DFT results

| Compound | Space group | Functional | Remark | Result | measured |
|---|---|---|---|---|---|
| orthorhombic Sr4Fe4O11 | Cmmm | DFT (r2SCAN) | - | density ρ 5.44 g/cm3; decomposition energy ΔEd (compound minus competing phases) -16 meV/atom; cohesive energy per atom 5.35 eV per atom | - |
| orthorhombic Cs2CuBi | Cmcm | DFT (r2SCAN) | - | net spin moment 0.00 μ_B/atom | - |
| orthorhombic RbMnCl3 | Pnma | a study of an altermagnet's splitting in HSE06 (with r²SCAN+U+rVV10's k-mesh correction) | - | mean AM spin splitting at the HSE06 level 0.004 eV | - |
| tetragonal V3C | I-4 | r²SCAN, from the Fermi surface | - | direction-averaged plasma frequency 2.01 eV | - |
| tetragonal NaCoP | P4/nmm | DFT (r2SCAN) | - | V/N 15.7 Å³ per atom | - |
| rhombohedral CaSi(OH)6 | R3 | r²SCAN+rVV10 | - | formation enthalpy -1.82 eV per atom | - |
| double perovskite LiSr2ReO6 | I4/m | DFT (r2SCAN) | - | net spin moment 0.00 μ_B/atom | - |
| rhombohedral La3ScSe6 | R-3c | hybrid DFT (HSE06) | - | calculated direct gap Eg^dir 1.87 eV | - |
| tetragonal CsKGeI6 | I-4 | r²SCAN+rVV10 | - | density ρ 4.64 g/cm3; decomposition energy ΔEd (compound minus competing phases) 67 meV/atom; cohesive energy per atom 2.47 eV per atom | - |
| hexagonal RbMo3Te3 | P6_3/m | PBEsol, harmonic | - | minimum PBEsol ω_opt at Γ (< 0 if imaginary) 37 1/cm; highest zone-centre vibrational frequency in PBEsol neglecting LO–TO splitting 272 1/cm; PBEsol-calculated frequency of the lowest-lying cell-doubling phonon (negative for an unstable mode) 18 1/cm; PBEsol frequency of the most unstable phonon mode (negative, or 0 if no mode is unstable) 0 1/cm; upper edge of the PBEsol phonon spectrum 282 1/cm; average phonon wavenumber in GGA-PBEsol 145 1/cm | - |
| hexagonal KTlF4 | P-6 | hybrid DFT (HSE06) | - | calculated band gap 3.93 eV | - |
| Ca2SiS4 | Fd-3m | r²SCANh | - | V/N 22.4 Å³ per atom | - |
| trigonal BaAs2O6 | P-31m | DFT (r2SCAN) | - | formation enthalpy -1.91 eV per atom | - |
| trigonal La2C | P-3m1 | r²SCAN+rVV10 | - | density ρ 5.88 g/cm3; cohesive energy per atom 5.61 eV per atom; total density of states (TDOS) at EF 0.552 per eV per atom | - |
| tetragonal VNi3Be4 | P4/mmm | DFT (r2SCAN) | - | maximum local magnetic moment 1.46 Bohr magnetons; magnetic polarization J 0.43 T; Fermi-level spin polarization magnitude 22 %; energy advantage of parallel spin alignment over the best alternative arrangement 4.2 meV per magnetic atom | - |
| tetragonal KH2PO4 | I4cm | r²SCAN+rVV10 | - | density ρ 2.26 g/cm3; decomposition energy ΔEd (compound minus competing phases) 42 meV/atom; cohesive energy per atom 4.52 eV per atom | KH2PO4 (I-42d): density 2.34 g/cm³ (single crystal, 293 K) |
| SrCeGa4 | P6/mmm | DFT (r2SCAN) | - | formation enthalpy -0.68 eV per atom | - |
| rock-salt CoO | Fm-3m | PBE+U | - | formation enthalpy -1.18 eV per atom | formation enthalpy -239.3 kJ/mol (cubic, 298 K) |
| rhombohedral MnIr3C | R3m | DFT (PBE) | - | density ρ 16.55 g/cm3; decomposition energy ΔEd (compound minus competing phases) 380 meV/atom; cohesive energy per atom 6.51 eV per atom; total density of states (TDOS) at EF 0.68 per eV per atom | - |
| monoclinic LiAg8Ti4Cl24 | C2/m | r²SCAN+U+rVV10 | the magnetic order is undecided | net spin moment 0.03 μ_B/atom | - |
| orthorhombic CsCuO2 | Cmcm | DFT (r2SCAN) | - | density ρ 4.32 g/cm3; decomposition energy ΔEd (compound minus competing phases) -80 meV/atom; cohesive energy per atom 3.71 eV per atom | - |
| LaThO2N | P3m1 | hybrid DFT (HSE06) | - | net spin moment 0.00 μ_B/atom | - |
| monoclinic Na2WO4 | C2/c | DFT (PBE) | - | formation enthalpy -2.09 eV per atom | Na2WO4 (cubic, Fd-3m): formation enthalpy -1547 kJ/mol (298 K) |
| orthorhombic TaW2Co3P3 | Amm2 | DFT (PBE) | - | formation enthalpy -0.55 eV per atom | - |
| rhombohedral ordered Mg0.5Cd0.5Be2As2 | R-3m | hybrid DFT (HSE06) | - | V/N 17.9 Å³ per atom | - |
| orthorhombic GdHSe2 | Cmc2_1 | r²SCAN+rVV10 | - | calculated band gap 2.02 eV | - |
| triclinic CrAs2O7 | P1 | DFT (r2SCAN) | - | formation enthalpy -1.47 eV per atom | - |
| TaI4Br | P-1 | r²SCAN+rVV10 | - | net spin moment 0.00 μ_B/atom | - |
| cubic Rb2WCl6 | Fm-3m | DFT (PBE) | - | density ρ 3.48 g/cm3; decomposition energy ΔEd (compound minus competing phases) -24 meV/atom; cohesive energy per atom 3.49 eV per atom; total density of states (TDOS) at EF 0.88 per eV per atom | - |
| orthorhombic MnPdAu | Cmmm | DFT (r2SCAN) | - | V/N 15.7 Å³ per atom | - |
| monoclinic Fe2O3 | P2_1/m | r²SCAN+U | - | V/N 11.8 Å³ per atom | Fe2O3 (R-3c): volume 10.04 Å³/atom (diffraction) |
| orthorhombic Sc2SnF8 | Immm | hybrid DFT (HSE06) | - | calculated band gap 5.27 eV | - |